With HSE, we obtain for SrAgBi in No. 216 an atomic volume of 30.7 Å³/atom. Measurements on SrAgBi (P63/mmc) find a volume of 29.10 Å³/atom (diffraction).

With PET-OMat-S (machine-learned potential), we obtain for SnGeC3Si7 in No. 8 an atomic volume of 15.5 Å³/atom.

Calculations on Ti2WCu in No. 123 with PET-OMAD-S (machine-learned potential) yield an atomic volume of 14.8 Å³/atom.

With PET-MAD-S 1.6 (machine-learned potential), we obtain for Pd2PtGe2 in No. 36 an atomic volume of 15.9 Å³/atom.

With HSE, we obtain for Ir2Rh3Pt2 in No. 12 an atomic volume of 14.1 Å³/atom.

With r²SCAN, we obtain for RbK3Ga4H4 in No. 6 an atomic volume of 22.3 Å³/atom.

Calculations on La3BiIn4O12 in Pm with SevenNet-0 (machine-learned potential) yield an atomic volume of 14.4 Å³/atom.

With GGA-PBEsol, we obtain for PtCu5Ni in No. 1 an atomic volume of 11.8 Å³/atom.

Calculations on MgY2Au in No. 123 with GGA-PBEsol yield an atomic volume of 24.1 Å³/atom.

With GGA-PBEsol, we obtain for Ag2ZnAsS4 in No. 82 an atomic volume of 21.6 Å³/atom.

Calculations on Ba2Pt2In in No. 15 with GGA-PBEsol yield an atomic volume of 26.5 Å³/atom.

Calculations on La2Y2Ge2O in No. 139 with r²SCAN yield an atomic volume of 24.4 Å³/atom.

Calculations on Hf3TaSiC in No. 39 with PET-MAD-S 1.6 (machine-learned potential) yield an atomic volume of 16.0 Å³/atom.

With optPBE-vdW, we obtain for BaScAuTe3 in Cmcm an atomic volume of 31.1 Å³/atom.

Calculations on Fe3Ni2 in Pmna with MEAM (force field) yield an atomic volume of 11.7 Å³/atom.

With SevenNet-0 (machine-learned potential), we obtain for CrZn8 in No. 139 an atomic volume of 14.5 Å³/atom.

Calculations on InAl2Ga3Te3Se3 in No. 8 with rev-vdW-DF2 yield an atomic volume of 28.9 Å³/atom.

With PET-OMAD-S (machine-learned potential), we obtain for W2Mo in I4/mmm an atomic volume of 15.6 Å³/atom.

With GGA-PBEsol, we obtain for BeZnSe2 in No. 26 an atomic volume of 19.5 Å³/atom.

Calculations on FeRu3Al12 in No. 38 with HSE yield an atomic volume of 16.6 Å³/atom.

With WC, we obtain for CsRbNbI6 in No. 216 an atomic volume of 40.6 Å³/atom.

Calculations on Ti4PtZn in No. 123 with r²SCAN yield an atomic volume of 16.0 Å³/atom.

With PET-OMat-S (machine-learned potential), we obtain for Mg2Ga4SnGeN8 in Amm2 an atomic volume of 12.5 Å³/atom.

Calculations on Hf2PtSe4TeS in No. 8 with r2SCAN+D3(BJ) yield an atomic volume of 24.1 Å³/atom.

Calculations on CdTe (cadmium(II) telluride) in No. 61 with HSE yield an atomic volume of 37.3 Å³/atom. Experiment gives CdTe (F-43m) a volume of 34.01 Å³/atom (diffraction).

Calculations on Hf4Zr2FeAs2 in No. 38 with mBEEF yield an atomic volume of 18.3 Å³/atom.

With HSE, we obtain for tetragonal indium(II) telluride an atomic volume of 33.0 Å³/atom. As measured, InTe (Fm-3m) has a volume of 29.22 Å³/atom (diffraction).

Calculations on BaRu2O6 in No. 55 with r²SCAN yield an atomic volume of 12.8 Å³/atom.

With r2SCAN+D3(BJ), we obtain for W2SnS4Se2 in No. 8 an atomic volume of 20.6 Å³/atom.

With rVV10, we obtain for Cu2CrS4 in P-42m an atomic volume of 20.5 Å³/atom.

With GGA-PBEsol, we obtain for KNaCd2BiSb in No. 8 an atomic volume of 29.8 Å³/atom.

Calculations on LaB4C4 in No. 187 with MS2 yield an atomic volume of 12.9 Å³/atom.